First-principles data

[DFT (r2SCAN)] In₂GaAlSb₂As₂ [Cm], superlattice, 2/2 stacking: hole effective mass mh* harmonically averaged over directions = 0.079 mₑ
[DFT (PBEsol)] YLuLa₆O₂ [P4/mmm], superlattice, 1/1 stacking: ΔHf = -1.18 eV atom⁻¹
[DFT (r2SCAN)] MgZnS₂ [P3m1], superlattice, 3/3 stacking: cell volume per atom = 21.1 Å³ per atom
[PET-MAD-S 1.6 (machine-learned potential)] CaSn₂S₃ [P3̄m1]: K0 = 59 GPa
[DFT (r2SCAN)] Ag₄PtAu [P3̄m1], superlattice, 1/1 stacking: cell volume per atom = 16.8 Å³ per atom
[optB88-vdW] InAlNAs [P3m1]: electronic density of states near the Fermi level (within about 0.4 eV) = 0.099 states/eV per atom
[DFT (PBEsol)] Zr₄CoRh [P4/mmm], superlattice, 1/1 stacking: total magnetic moment per atom = 0.07 μB per atom
[PET-OMAD-S (machine-learned potential)] HfZrGa₂Sn₄ [Cmmm], superlattice, 1/1 stacking: K0 = 91 GPa
[DFT (PBEsol)] Ru₂Co₂Cu₂AlGa [P4mm], superlattice, 1/1 stacking: D_calc = 9.338 g/cm^3, nearest-neighbor distance averaged over all atoms = 2.478 Å, lattice parameter a = 2.920 Å, c lattice constant = 11.34 Å, average nearest-neighbor distance around Al (CN = 14) = 2.675 Å, average nearest-neighbor distance around Ga (CN = 14) = 2.675 Å
[LDA (VWN)] CoNiCu2 [Imm2]: total magnetic moment per atom = 0.45 μB per atom
[MACE-MPA-0 (machine-learned potential)] Co₂Zn₂SnGe [Amm2], superlattice, 1/1 stacking: Debye temperature from elastic constants = 336.4 K
[hybrid DFT (HSE06)] BaSrAu₂Si₂ [P6̄m2], superlattice, 1/1 stacking: electronic density of states near the Fermi level (within about 0.4 eV) = 0.476 states/eV per atom
[DFT (PBEsol)] SnAu [P6/mmm], 3 + 3 superlattice: electronic density of states near the Fermi level (within about 0.4 eV) = 0.456 states/eV per atom
[hybrid DFT (HSE06)] TlAlPSb [Pmm2]: computed band gap = 0.30 eV
[DFT (r2SCAN)] HfTiIr₂ [P4/mmm], superlattice, 1/1 stacking: D_calc = 15.77 g/cm^3, nearest-neighbor distance averaged over all atoms = 2.774 Å, lattice parameter a = 4.239 Å, c lattice constant = 3.579 Å, average nearest-neighbor distance around Hf (CN = 12) = 2.849 Å, average nearest-neighbor distance around Ti (CN = 12) = 2.849 Å
[MACE-MPA-0 (machine-learned potential)] BaMgO4 [C2]: K0 = 82 GPa
[DFT (PBEsol)] WBO₄ [I4̄]: electronic density of states near the Fermi level (within about 0.4 eV) = 0.409 states/eV per atom
[DFT (r2SCAN)] Sc₄BC [P4̄m2], superlattice, 2/2 stacking: ΔHf = -0.35 eV atom⁻¹
[PET-OMat-S (machine-learned potential)] HfRh [Pm-3m]: cell volume per atom = 17.4 Å³ per atom [measured: volume = 16.80 Å³/atom (diffraction)]
[DFT (r2SCAN)] YPtNiIn [P6₃mc]: electronic density of states near the Fermi level (within about 0.4 eV) = 0.580 states/eV per atom
[hybrid DFT (HSE06)] Ba₂Mg₄CoPt [Amm2], superlattice, 1/1 stacking (remark: doubtful: it includes the strain energy of another functional's geometry): ΔHf = -0.28 eV atom⁻¹
[DFT (PBEsol)] CrMoB [P4/mbm], superlattice, 1/1 stacking: K0 = 306 GPa
[DFT (PBEsol)] Ag2In2SeSTe2 [R3m], 1 + 1 superlattice: ΔHf = -0.21 eV atom⁻¹
[DFT (r2SCAN)] cubic perovskite calcium zirconate: ΔHf = -3.40 eV atom⁻¹ [measured: CaZrO3 (Pnma): formation enthalpy = -1765.2 kJ/mol (298 K)]
[optB86b-vdW] Cs2SnGeI6 [Fm-3m], 1 + 1 superlattice (remark: doubtful: the gap is so narrow that the bands may be inverted): hole effective mass mh* harmonically averaged over directions = 0.029 mₑ
[hybrid DFT (HSE06)] GeZrO₃ [R3m]: cell volume per atom = 14.3 Å³ per atom
[MACE-MPA-0 (machine-learned potential)] ZnSnAsP [I2₁2₁2₁], superlattice, 1/1 stacking: modulus of rigidity (Hill average) = 28.73 GPa, Young's modulus (Voigt–Reuss–Hill average) = 75.30 GPa, maximum phonon frequency at Γ (simulation cell) = 310.0 cm^-1, Hill-averaged Poisson ratio = 0.311, longitudinal wave speed cL in a polycrystal = 4.630 km s⁻¹, transverse sound velocity vt of the polycrystalline aggregate = 2.427 km s⁻¹
[SevenNet-0 (machine-learned potential)] Ga₄Se₄TeS [Imm2], superlattice, 1/1 stacking: cell volume per atom = 29.6 Å³ per atom
[SCAN+rVV10] NiAl₂ [Fm3̄m]: electronic density of states near the Fermi level (within about 0.4 eV) = 0.407 states/eV per atom
[vdW-DF-cx] Ti₃Ag₃Pt₂ [R3̄m], superlattice, 2/2 stacking (remark: doubtful: it includes the strain energy of another functional's geometry): ΔHf = -0.30 eV atom⁻¹
[r²SCAN+D3(BJ)-ATM+SOC] Mo₆MgCd [Pm3̄], superlattice, 1/1 stacking: cell volume per atom = 15.9 Å³ per atom
[DFT (LDA)] LaWN₂ [P4/mmm]: electronic density of states near the Fermi level (within about 0.4 eV) = 0.334 states/eV per atom